## rhombohedral LaInS<sub>2</sub> (R-3m), external pressure of 1 GPa
DFT (PBEsol) results
CBM effective mass: 1.07 m_e

## triclinic CsSe<sub>3</sub> (P-1), +0.8% axial strain in the [001] direction
DFT (r2SCAN) results
computed direct band gap: 1.252 eV

## triclinic Fe<sub>3</sub>Co<sub>6</sub>Ni<sub>2</sub>Pd<sub>4</sub> (P1)
DFT (PBEsol) results
volumetric mass density: 9.925 g/cm3
mean nearest-neighbour (NN) spacing: 2.498 Å
lattice parameter a: 4.443 Å
b: 4.446 Å
c: 10.51 Å

## C16H16N2Se4 (P-1)
r2SCAN+D3(BJ) results
volumetric mass density: 2.176 g/cm3
mean nearest-neighbour (NN) spacing: 1.216 Å
lattice parameter a: 6.091 Å
b: 7.929 Å
c: 9.319 Å
Se-site bond distance averaged over the first neighbor shell: 1.875 Å

## rhombohedral NiAg<sub>2</sub>Mn<sub>2</sub>O<sub>6</sub> (R3), external pressure of 4 GPa
SevenNet-0 (machine-learned potential) results
cell volume per atom: 11.6 Å³/atom

## orthorhombic ordered SnSe<sub>0.75</sub>Te<sub>0.25</sub> (Cmmm), ε<sub>biax</sub> = -1.2% in the (010) plane
DFT (r2SCAN) results
cell volume per atom: 27.8 Å³/atom

## cubic TiTaFeCo (F-43m), ε<sub>biax</sub> = -3% in the (001) plane
DFT (r2SCAN) results
mean density of states in a window of roughly ±0.2 eV centred on E<sub>F</sub>: 0.613 states/eV per atom
mean carrier speed at the Fermi energy: 3.358 10⁵ m/s
spin polarization around the Fermi energy: 61.03 %
highest spin magnetic moment among all atomic sites: 1.353 μ_B

## chalcopyrite CuGaSe<sub>2</sub> (I-42d)
DFT (PBEsol) results
cell volume per atom: 21.7 Å³/atom
experimental value: volume = 21.76 Å³/atom (293 K, diffraction)

## PdCo2Ge2 (P4/mbm)
DFT (r2SCAN) results
computed energy band gap: 0.00 eV

## α-O (C2/m), at 3 GPa
r2SCAN+D3(BJ) results
remark: doubtful
orientationally averaged effective hole mass (harmonic average): 3.532 m_e

## cubic ZrIrCuIn (F-43m)
SCAN results
mean density of states in a window of roughly ±0.2 eV centred on E<sub>F</sub>: 0.648 states/eV per atom
mean carrier speed at the Fermi energy: 4.038 10⁵ m/s

## rhombohedral Na<sub>2</sub>CaBe<sub>2</sub>F<sub>8</sub> (R-3m)
hybrid DFT (HSE06) results
computed energy band gap: 9.36 eV

## trigonal Zr<sub>2</sub>PtS<sub>6</sub> (P-31m), ε<sub>biax</sub> = +1% in the (0001) plane
rev-vdW-DF2 results
median of the energy distribution of optical transitions: 2.975 eV
strain-induced change in total energy: 1.516 meV/atom
average in-plane stress (tensile positive): 1.193 GPa

## Ba2Bi2O7 (C2/m)
DFT (r2SCAN) results
strong-absorption edge at α = 10 × 10⁴ cm⁻¹: 2.132 eV
power reflection coefficient at 589 nm: 20.54 %
real part of the complex refractive index at 589 nm: 2.580
589 nm extinction coefficient: 0.413
real part of the complex refractive index at 193 nm: 1.692
193 nm extinction coefficient: 0.406

## hexagonal Fe<sub>6</sub>CGe<sub>2</sub> (P-62m)
DFT (PBEsol) results
lowest ω<sub>opt</sub>(Γ) (< 0 if imaginary): 70.56 cm⁻¹

## Sc9Al3N2 (P-3m1), at 12 GPa
hybrid DFT (HSE06) results
computed energy band gap: 0.00 eV